BaBiO2I (space group Cmcm) | DFT-r2SCAN | theoretical least direct gap with spin-orbit coupling: 3.27 eV
LuBi2O4Cl (space group P4/mmm) | DFT-r2SCAN | theoretical least direct gap with spin-orbit coupling: 1.89 eV
Cs2TlBiF6 (cesium thallium bismuth fluoride) (space group Fm-3m) | DFT-r2SCAN | theoretical least direct gap with spin-orbit coupling: 2.18 eV
Li2Sn(OH)6 (space group P21/c) | DFT-r2SCAN | theoretical least direct gap with spin-orbit coupling: 4.71 eV
Ba2SrSn2O7 (space group I4/mmm) | DFT-r2SCAN | theoretical least direct gap with spin-orbit coupling: 3.24 eV
trirutile LiNbWO6 | DFT-r2SCAN | theoretical least direct gap with spin-orbit coupling: 2.92 eV
tellurium(IV) oxide (space group C2) | DFT-r2SCAN | theoretical least direct gap with spin-orbit coupling: 3.47 eV; vs experiment: TeO2 (alpha-TeO2 (paratellurite), P41212): smallest direct gap 3.79 eV (powder, diffuse reflectance spectroscopy)
magnesium metastannate (space group I4/mcm) | DFT-r2SCAN | theoretical least direct gap with spin-orbit coupling: 2.69 eV
Na3Sn2ClF6 (space group R-3c) | DFT-r2SCAN | theoretical least direct gap with spin-orbit coupling: 3.86 eV
LaYTe3 (lanthanum yttrium telluride) (space group Cmcm) | r²SCAN+rVV10 | theoretical least direct gap with spin-orbit coupling: 0.66 eV
Li7SbO6 (space group R3) | DFT-r2SCAN | theoretical least direct gap with spin-orbit coupling: 4.69 eV
MgGe2Te3 (space group Immm) | r²SCAN+rVV10 | theoretical least direct gap with spin-orbit coupling: 0.67 eV
Sr2Pt3O8 (strontium platinum oxide) (space group R-3m) | DFT-r2SCAN | theoretical least direct gap with spin-orbit coupling: 1.21 eV
Sn3S4 (space group C2/m) | r²SCAN+rVV10 | theoretical least direct gap with spin-orbit coupling: 0.46 eV
Pb2UTeO8 (space group P2_1/c) | DFT-r2SCAN | theoretical least direct gap with spin-orbit coupling: 1.89 eV
Bi2Ge2Se5 (space group P-3m1) | r²SCAN+rVV10 | theoretical least direct gap with spin-orbit coupling: 0.23 eV